Computed values

Crystal  Space group  Method  Atomic volume [Å³/atom]  experimental value
NiZn2  P4/mmm  r2SCAN  14.6  -
tetragonal La5AuZn2  I4/mcm  r2SCAN  29.6  -
monoclinic Li3Sc2AlS6  C2/m  r2SCAN  17.3  -
orthorhombic BeBr2·H2O  Cmc2_1  r²SCAN+rVV10  17.0  -
tetragonal SmCo9Si2  I4_1/amd  r2SCAN  12.4  volume = 12.49 Å³/atom (diffraction)
orthorhombic CsErZnSe3  Cmcm  r²SCAN+rVV10  29.1  volume = 29.45 Å³/atom (153 K, diffraction)
Y2MgRu3  P63/mmc  r2SCAN  18.7  -
orthorhombic AlSnP14  Pnma  r2SCAN  20.9  -
cubic Mn2FeAs  F-43m  r2SCAN  12.9  -
orthorhombic Y2RhGe3  Pmm2  r2SCAN  20.5  -
orthorhombic Ca2AuGa5  Cmcm  r2SCAN  20.3  -
orthorhombic Ag2TeSe4  Pbam  r²SCAN+rVV10  24.6  -
Y6Sb2Te3Se  C2/m  r²SCAN+rVV10  28.3  -
rhombohedral Sr4MnRe2O12  R-3m  r²SCAN+U  12.8  -
orthorhombic BaLaCuTe3  Pnma  r²SCAN+rVV10  33.2  volume = 32.60 Å³/atom (diffraction)
monoclinic Pb5InBr11  C2/m  r²SCAN+rVV10  33.2  -
Mg3InSn4  P4/mmm  r2SCAN  24.4  -
monoclinic CsRb2ThBr8  P2/m  r²SCAN+rVV10  36.5  -
Na3AuH4  Pmn21  r2SCAN  14.6  -
cubic Nb6PdGa  Pm-3  r2SCAN  17.3  -
BaCaSnBr6  P42nm  r²SCAN+rVV10  37.8  -
tetragonal Sr2AgAl4Si3  P-4m2  r2SCAN  20.8  -
orthorhombic MoCoIr2  Ama2  r2SCAN  13.7  -
monoclinic KUI6  C2/m  r²SCAN+rVV10  46.0  -
orthorhombic Ba3Pt2Au  Cmmm  r2SCAN  29.0  -
orthorhombic RbGdZnSe3  Cmcm  r²SCAN+rVV10  28.4  -
YRu2Ga2C  P4/mmm  r2SCAN  15.2  -
orthorhombic Sr5Co2F16  Ccce  r²SCAN+U  14.8  -
orthorhombic SrZn2Al  Pnma  r2SCAN  22.3  -
orthorhombic La4Ir3Ge  Pmm2  r2SCAN  24.8  -
monoclinic ordered W0.5Mo0.5  Cm  r2SCAN  15.8  -
tetragonal LaNiRuSi2  I-4m2  r2SCAN  17.1  -